Calculated properties

Al2O3 (space group R3m) | SevenNet-0 (machine-learned potential) | lowest optical phonon at the zone centre (negative if imaginary) 210.8 cm⁻¹
rhombohedral Ta2LiNaO6 (space group No. 146) | r2SCAN | mean electron effective mass 0.92 m_e
monoclinic W3Ge2Si4 (space group No. 8), under biaxial strain of +0.75% in the (001) plane | r2SCAN | longest distance from Ge to its first shell of neighbours 2.703 Å | strain normal to the (001) plane -0.351 %
α-quartz GeO2 (space group No. 154) | PBE | bulk modulus 38 GPa; vs experimental value: bulk modulus = 39.2 GPa (single crystal, high-pressure single-crystal X-ray diffraction)
monoclinic GeTiO4 (space group No. 4) | SevenNet-0 (machine-learned potential) | formation energy -2.36 eV/atom
Hf4Zn3 (space group P6/mmm) | PET-OMat-S (machine-learned potential) | shear modulus (Hill average) 46.82 GPa | Young's modulus (Hill average) 121.8 GPa | elastic constant C11 171.1 GPa | elastic constant C12 78.74 GPa | elastic constant C13 59.75 GPa | elastic constant C33 179.8 GPa
cubic WO3 (space group No. 221) | PET-MAD-S 1.6 (machine-learned potential) | bulk modulus 220 GPa; vs experimental value: WO3 (P21/c): bulk modulus = 27 GPa
orthorhombic Al2ScGaO6 (space group No. 51), ordered, space group Pmma, 33% unlike pairs | MACE-MPA-0 (machine-learned potential) | volume 9.6 Å³/atom
monoclinic GaInO3 (space group No. 8), -3.6% strain along the [010] axis, no transverse cell relaxation | PBE | hole mass (harmonic mean over directions) 3.776 m_e | energy relative to the unstrained cell 12.34 meV/atom | uniaxial stress, positive in tension -8.938 GPa
TiTaNbC3 (space group P-3m1), at 8 GPa | SCAN | density of states within about 0.4 eV of the Fermi level 0.291 states/eV per atom
monoclinic Zn5MgO6 (space group No. 8), under biaxial strain of -1.5% in the (001) plane | PBEsol | volume 11.7 Å³/atom
rhombohedral Ga8P5As2Sb (space group No. 160), at the lattice parameters of In8P5As2Sb | PBEsol | mean distance to the nearest neighbour 2.552 Å | mean distance from the Ga site to its 4 nearest neighbours 2.603 Å
orthorhombic NiPd5Ge3 (space group No. 38), under biaxial strain of -0.8% in the (001) plane | TPSS | volume 14.4 Å³/atom
trigonal MoWSe2Te2 (space group No. 156), at 0.5 GPa | MACE-MPA-0+D3(BJ) (machine-learned potential) | volume 22.1 Å³/atom
Ruddlesden–Popper Nb2SrLi2O7 (space group No. 139), under biaxial strain of +3% in the (001) plane | PBEsol | energy relative to the unstrained cell 20.58 meV/atom | mean in-plane stress, positive in tension 9.345 GPa
monoclinic Mo2W2SeTe7 (space group No. 6) | HSE06@PBE | calculated band gap 1.15 eV